- inverse perovskite Sr<sub>3</sub>SnO, Lu incorporated on the Sr sublattice (Lu<sub>Sr</sub>), Lu doping level: 4.17%: r²SCAN lattice constant a 5.126 Å, mean distance from the doped site to its 2 nearest neighbours 2.250 Å, change in volume per atom -1.196 %
- Yb<sub>2</sub>Au<sub>3</sub>Sn<sub>2</sub> in C2/m, no. 12: r²SCAN lattice constant a 8.285 Å, lattice constant b 4.784 Å, lattice constant c 16.01 Å
- HgZn2SeTe2 in P3m1, As substituting for Se (next to 4 Zn), 1 in 6: r²SCAN lattice constant a 4.319 Å, lattice constant c 21.27 Å, mean distance from the doped site to its 4 nearest neighbours 2.449 Å, change in volume per atom -0.394 %
- Hf<sub>6</sub>FeIn<sub>2</sub> in P-62m, no. 189, Pb incorporated on the In sublattice (Pb<sub>In</sub>), 1 of 6 replaced: r²SCAN lattice constant a 7.994 Å, lattice constant c 3.369 Å, mean distance from the doped site to its 11 nearest neighbours 3.126 Å, change in volume per atom 0.342 %
- Ba2CdSe3 in Pnma: r²SCAN lattice constant a 9.313 Å, lattice constant b 4.527 Å, lattice constant c 18.05 Å [observed: a = 9.225, b = 4.482, c = 17.871 Å (diffraction, on the paper's own axes)]
- ZnInGeAs3 in Cm: r²SCAN lattice constant a 13.59 Å, lattice constant b 4.100 Å, lattice constant c 5.826 Å, density 5.404 g/cm³, mean distance to the nearest neighbour 2.464 Å, β of the conventional cell 115.3 °
- RhSbO<sub>4</sub> in P2<sub>1</sub>/c, no. 14, Ti incorporated on the Sb sublattice (Ti<sub>Sb</sub>), Ti doping level: 25%: r²SCAN lattice constant a 5.538 Å, lattice constant b 4.623 Å, lattice constant c 5.564 Å, mean distance from the doped site to its 6 nearest neighbours 1.969 Å, change in volume per atom -1.782 %
- Mg<sub>2</sub>FeCo<sub>3</sub> in R-3m, no. 166: GGA-PBEsol lattice constant a 4.807 Å, lattice constant c 11.56 Å
- Sc<sub>5</sub>Ir<sub>3</sub> in P-1, no. 2, Hf incorporated on the Sc sublattice (Hf<sub>Sc</sub>) (site 2 of 3), 1 of 20 replaced: r²SCAN lattice constant a 5.855 Å, lattice constant b 7.446 Å, lattice constant c 7.842 Å, mean distance from the doped site to its 5 nearest neighbours 2.753 Å, change in volume per atom 0.013 %
- Y<sub>3</sub>Ru<sub>2</sub>Ni in P4/mmm, no. 123: r²SCAN lattice constant a 3.408 Å, lattice constant c 10.03 Å
- PtPdSi in Cm, no. 8: GGA-PBEsol lattice constant a 6.471 Å, lattice constant b 11.20 Å, lattice constant c 3.498 Å
- strontium hafnate in R-3c, no. 167: r²SCAN lattice constant a 5.801 Å, lattice constant c 14.10 Å
- GdNiSb in F-43m, no. 216: GGA-PBEsol lattice constant a 6.310 Å [observed: a = 6.324 Å (powder)]
- Ga<sub>4</sub>P<sub>2</sub>AsSb in Pm, no. 6, Si incorporated on the As sublattice (Si<sub>As</sub>), 1 of 4 replaced: r²SCAN lattice constant a 6.921 Å, lattice constant b 3.986 Å, lattice constant c 7.000 Å, mean distance from the doped site to its 4 nearest neighbours 2.386 Å, change in volume per atom -0.481 %
- stannite copper zinc silicon sulfide, Sb incorporated on the S sublattice (Sb<sub>S</sub>), 1 of 16 replaced: r²SCAN lattice constant a 5.260 Å, lattice constant c 10.62 Å, mean distance from the doped site to its 4 nearest neighbours 2.514 Å, change in volume per atom 2.577 %
- stannite Cu2CdSnS4 in I-42m, Ti substituting for Cd, 1 in 4: r²SCAN lattice constant a 5.596 Å, lattice constant c 10.79 Å, mean distance from the doped site to its 4 nearest neighbours 2.314 Å, change in volume per atom -0.379 %